Formula, Symmetry, System, Theory, Result, experiment
L10 CoPt, P4/mmm, -, SCAN, N(E) within ~0.4 eV of EF 0.818 states/eV per atom; spin polarisation near the Fermi level -61.16 %; largest on-site spin moment 2.202 Bohr magnetons, "ordered moment = 1.7 μB (for Co, on a powder)"
NiSe2, "I4_1/amd, no. 141", "Fe replacing Ni (FeNi), 1/8 substitution", PBEsol, N(E) within ~0.4 eV of EF 0.548 states/eV per atom; spin polarisation near the Fermi level -12.20 %; net spin magnetic moment per cell 0.996 Bohr magnetons; largest on-site spin moment 1.161 Bohr magnetons, -